Calculations on K7PbBi2B15O30 [R32] with DFT-r2SCAN yield a field gradient Vzz (Pb) of -19.9 ×10²¹ V/m², a field gradient's asymmetry (Pb) of 0.00, a field gradient Vzz (Bi) of -3.73 ×10²¹ V/m², a field gradient's asymmetry (Bi) of 0.00, a quadrupole coupling size (Bi) of 38.1 MHz and a highest NQR line (Bi) of 6.35 MHz.

With DFT-r2SCAN, we obtain for CuPtSbO6 [P-31c] a sizes of spin moments (with spin-orbit coupling, Cu) of 0.87 μB, a sizes of spin moments (with spin-orbit coupling, Pt) of 0.17 μB and a net spin moment (with spin-orbit coupling) of 1.93 μB per formula unit.

Calculations on cesium tetrafluoroaurate [Immm] with DFT-r2SCAN yield a field gradient Vzz (Cs) of -5.38 ×10²¹ V/m², a field gradient's asymmetry (Cs) of 0.11, a quadrupole coupling size (Cs) of 0.446 MHz and a highest NQR line (Cs) of 0.096 MHz.

Calculations on BiCu2VO6 [P-1] with DFT-r2SCAN yield an elastic constant (C24) of -28.1 GPa, an elastic constant (C25) of 0.4 GPa, an elastic constant (C26) of -0.4 GPa, an elastic constant (C34) of -33.8 GPa, an elastic constant (C35) of -2.3 GPa and an elastic constant (C36) of 0.5 GPa.

With DFT-r2SCAN, we obtain for Ca2SnN2 [Cmce] a mean Bader basin volume (Ca) of 12.7 Å³, a mean Bader basin volume (Sn) of 23.6 Å³ and a mean Bader basin volume (N) of 18.3 Å³.

Calculations on tin selenohypodiphosphate [Pc] with DFT-HSE06 yield a calculated band gap of 2.00 eV. Experimentally, Sn2P2Se6 (Pc) has a band gap of 2.0 eV (77 K).

Calculations on Mg2Ag6Al [P42/mnm] with DFT-r2SCAN yield a quadrupole coupling size (Al) of 3.68 MHz and a highest NQR line (Al) of 1.09 MHz.

With DFT-r2SCAN, we obtain for Y4Mg3Cu2 [C2/m] a colour CIELAB (L*) of 78, a colour CIELAB (a*) of 1, a colour CIELAB (b*) of 7 and a colour CIELAB (C*) of 7.

With r²SCAN+rVV10, we obtain for K2In2SnSe6 [C2/m] a field gradient Vzz (K) of -1.69 ×10²¹ V/m², a field gradient's asymmetry (K) of 0.07, a quadrupole coupling size (K) of 2.46 MHz, a highest NQR line (K) of 1.23 MHz, a field gradient Vzz (In) of 0.88 ×10²¹ V/m² and a field gradient's asymmetry (In) of 0.58.

With r²SCAN+rVV10 shifted to the HSE06 gap, we obtain for CsRbCeBr6 [P-31c] a refractive index at long wavelengths of 1.75, an electronic permittivity of 3.07, a refractive index at 589 nm of 1.85, a birefringence at long wavelengths of 0.008, a birefringence at 589 nm of 0.003 and an onset of direct absorption at 1 per μm of 2.80 eV.

With DFT-r2SCAN, we obtain for Ba2InZrO6 [P4/mmm] an interband ε2 (0.5 eV) of 8.5, an interband ε2 (0.75 eV) of 4.3, an interband ε2 (1 eV) of 2.6, an interband ε2 (1.25 eV) of 2.2, an interband ε2 (1.5 eV) of 1.0 and an interband ε2 (2 eV) of 0.09.

With DFT-HSE06, we obtain for BaCuF6 [P-1] a calculated least direct gap of 2.08 eV.

Calculations on CaY2Ag6 [P6/mmm] with DFT-r2SCAN yield an interband ε2 (0.5 eV) of 74, an interband ε2 (0.75 eV) of 51, an interband ε2 (1 eV) of 34, an interband ε2 (1.25 eV) of 24, an interband ε2 (1.5 eV) of 17 and an interband ε2 (2 eV) of 9.5.

With r²SCAN shifted to the HSE06 gap, we obtain for rubidium difluoroiodate [Pca21] an onset of direct absorption at 1 per μm of 5.70 eV, a calculated onset above band gap of 0.00 eV, an onset of direct absorption at 10 per μm of 5.79 eV, a direct absorption at 589 nm of 0.00 per μm and an efficiency of an ideal solar cell 0.5 μm thick by direct absorption of 0.0 %.

With DFT-r2SCAN, we obtain for L12 Ni3In a mean Bader basin volume (Ni) of 12.2 Å³ and a mean Bader basin volume (In) of 14.1 Å³.

With r²SCAN+rVV10, we obtain for La6P2TeSe3 [C2/m] a nearest neighbours (La–P) of 2.95 Å, a nearest neighbours (La–Se) of 2.98 Å and a nearest neighbours (La–Te) of 3.16 Å.

Calculations on BaMg11Pd [C2/m] with DFT-r2SCAN yield an elastic constant (C46) of 1.9 GPa.

Calculations on La2Ir4GaSb3 [P-4m2] with DFT-r2SCAN yield a states at the Fermi level of 0.54 per eV per atom.

Calculations on HfZr6In [P4/mmm] with DFT-r2SCAN yield a nearest neighbours (Hf–Zr) of 3.16 Å, a nearest neighbours (Zr–In) of 3.16 Å and a nearest neighbours (Zr–Zr) of 3.16 Å.

Calculations on La2Rh3PdSn4 [P-4m2] with DFT-r2SCAN yield a mean Bader basin volume (La) of 22.9 Å³, a mean Bader basin volume (Rh) of 22.9 Å³, a mean Bader basin volume (Pd) of 21.4 Å³ and a mean Bader basin volume (Sn) of 21.3 Å³.

Calculations on K2TaTe3O12 [R-3m] with DFT-r2SCAN yield a states at the Fermi level per eV per atom of its element (Ta 5d) of 0.27, a states at the Fermi level per eV per atom of its element (Te 5s) of 0.28, a states at the Fermi level per eV per atom of its element (Te 5p) of 0.031 and a states at the Fermi level per eV per atom of its element (O 2p) of 0.096.

With r²SCAN+rVV10, we obtain for BaAgCmTe3 [Cmcm] a hole mass (along a) of 0.51 m_e, a hole mass (along c) of 0.53 m_e and a hole mass (along b) of 0.95 m_e.

With DFT-r2SCAN, we obtain for LiRhSn4 [I4/mcm] (remark: metallic, and in good metals electrons carry most of the heat) a bulk over shear modulus of 1.47, a longitudinal sound speed of 4.19 km/s, a transverse sound speed of 2.50 km/s, a mean sound speed of 2.77 km/s, a Debye temperature of 299 K and a minimum lattice thermal conductivity of 0.67 W/(m K).

Calculations on La3Mg2Al [P-3m1] with DFT-r2SCAN yield a colour CIELAB (L*) of 82, a colour CIELAB (a*) of -2, a colour CIELAB (b*) of 0.00 and a colour CIELAB (C*) of 2.

Calculations on Mg6Cu2In [Immm] with DFT-r2SCAN yield an absorption of a small sphere in water (400 to 700 nm) of 8.9 μm²/μm³ and an absorption of a small sphere in water (700 to 1350 nm) of 1.9 μm²/μm³.

Calculations on PaPuS3 [Pnma] with DFT-r2SCAN yield a site moments (Pa) of 1.01 μB and a site moments (Pu) of 4.98 μB.

With r²SCAN+SOC, we obtain for C10H14 [P21/c] a r2SCAN gap with the coupling of 4.13 eV.

With r²SCAN+rVV10, we obtain for Cs2RhBr5 [I4mm] an electron mass (in the ab plane) of 1.1 m_e and an electron mass (along c) of 1.1 m_e.

With DFT-r2SCAN, we obtain for Mg3ZrCo8 [R3m] a site moments (Zr) of -0.42 μB.

Calculations on Tl2CaFeF6 [I4/mmm] with r²SCAN+U yield a mean electron effective mass of 0.47 m_e.

With r²SCAN+rVV10, we obtain for molybdenum nitride trichloride [P-1] an elastic constant (C24) of -2.6 GPa, an elastic constant (C25) of -0.7 GPa, an elastic constant (C26) of -5.9 GPa, an elastic constant (C34) of -3.1 GPa, an elastic constant (C35) of -4.4 GPa and an elastic constant (C36) of 1.5 GPa.

With r²SCAN+SOC, we obtain for FeRh9Pt2 [P4/mmm] a magnetic anisotropy constant of -0.45 MJ/m³, a magnetic anisotropy energy of -0.46 meV per magnetic atom and a spin magnetisation of 0.29 T.